Calculated properties

VTeI (space group No. 11) by r2SCAN+D3(BJ) => formation enthalpy -0.74 eV atom⁻¹
ZnSnSiO5 (space group No. 15) by DFT (PBEsol) => formation enthalpy -2.08 eV atom⁻¹
Sr2Si (space group No. 62) by DFT (PBEsol) => formation enthalpy -0.39 eV atom⁻¹; vs experimental value: formation enthalpy -119.1 kJ/mol (powder, 298 K, Knudsen effusion mass spectrometry and weight loss)
Al3In3Ga2P2As6 (space group Cm) by PBEsol+D3 (remark: doubtful: it includes the strain energy of another functional's geometry) => formation enthalpy -0.33 eV atom⁻¹